{"formula": "trigonal ordered Mg0.5Zn0.5Se(11-20) surface", "sg": "P3m1", "case": "slab thickness = 4.1 Å", "xc": "PBE0@PBE", "electron affinity [eV]": 2.78}
{"formula": "pyrite-type NiS2(001) surface", "sg": "Pa-3", "case": "slab thickness = 11.0 Å", "xc": "DFT (PBE)", "E_vac − EF [eV]": 4.75}
{"formula": "zinc-blende AlAs(110) surface", "case": "slab thickness = 14.1 Å", "xc": "PBE+D3", "remark": "doubtful: it includes the strain energy of another functional's geometry", "surface energy per unit area [J/m^2]": 0.95}
{"formula": "monoclinic SnGe2Si3N8", "sg": "Pm", "case": "Bi_{Si} (site 1 of 3), on 1 of 6 sublattice sites", "xc": "DFT (r2SCAN)", "remark": "doubtful", "theoretical largest gap near EF [eV]": 0.694}
{"formula": "tetragonal NiS(101) surface", "sg": "P42/mmc", "case": "slab thickness = 5.7 Å", "xc": "DFT (PBEsol)", "surface energy per unit area [J/m^2]": 0.48}
{"formula": "Cs5AgS3", "sg": "P-62m", "xc": "PET-OMAD-S+D3(BJ) (machine-learned potential)", "average volume per atom [Å3/atom]": 35.4}
{"formula": "rhombohedral LaAlO3", "sg": "R-3c", "xc": "DFT (LDA)", "lattice parameter along the a axis [Å]": 5.312, "lattice parameter c [Å]": 12.95, "observed": "a = 3.791 Å (perovskite, 298 K, pseudocubic)"}
{"formula": "orthorhombic ordered W0.5Mo0.5Se2", "sg": "Pmma", "case": "2D sheet, thickness of 3 layers", "xc": "DFT (LDA)", "theoretical bandgap [eV]": 0.91, "observed": "W0.5Mo0.5Se2 (monolayer, P63/mmc): optical gap = 1.63 eV (monolayer, 12 K, photoluminescence)"}
{"formula": "orthorhombic TiSnS4(110) surface", "sg": "Imma", "case": "slab thickness = 5.1 Å", "xc": "PET-OMat-S (machine-learned potential)", "surface energy per unit area [J/m^2]": 0.25}
{"formula": "monoclinic ordered Sn0.2Ge0.8", "sg": "C2/m", "case": "H_{i}⁰, 30-atom supercell", "xc": "DFT (PBE)", "remark": "doubtful", "electronic DOS in a window of about ±0.4 eV centered on the Fermi energy [states/eV per atom]": 0.137}
{"formula": "InGaN2", "sg": "Pmn21", "xc": "HSE06@PBE", "theoretical Eg^dir [eV]": 1.273, "observed": "In0.5Ga0.5N (alloy, wurtzite, P63mc): band gap = 1.75 eV (film, 295 K, optical absorption)"}
{"formula": "beta-Si3N4", "case": "C_{N} (site 2 of 2), on 1 of 24 sublattice sites", "xc": "DFT (PBE)", "lattice parameter along the a axis [Å]": 7.706, "lattice parameter c [Å]": 2.922, "average nearest-neighbor distance at the 3-coordinate dopant site [Å]": 1.819, "ΔV_atom/V_atom [%]": 0.954}
{"formula": "L12 HfRh3(111) surface", "case": "slab thickness = 4.5 Å", "xc": "RPBE", "electronic DOS in a window of about ±0.2 eV centered on the Fermi energy [states/eV per atom]": 1.204}
{"formula": "monoclinic ordered Sn0.125Si0.875C", "sg": "Pm", "xc": "DFT (r2SCAN)", "lattice parameter along the a axis [Å]": 5.441, "unit-cell parameter b [Å]": 3.136, "lattice parameter c [Å]": 10.29}
{"formula": "monoclinic ordered Si0.5Ge2.5N4", "sg": "Pm", "xc": "DFT (PBEsol)", "theoretical bandgap [eV]": 2.47}
{"formula": "trigonal Zr3SnS8", "sg": "P-3m1", "case": "2D sheet, thickness of 3 layers", "xc": "PBE+D3(BJ)", "remark": "doubtful", "E_vac − EF [eV]": 6.47}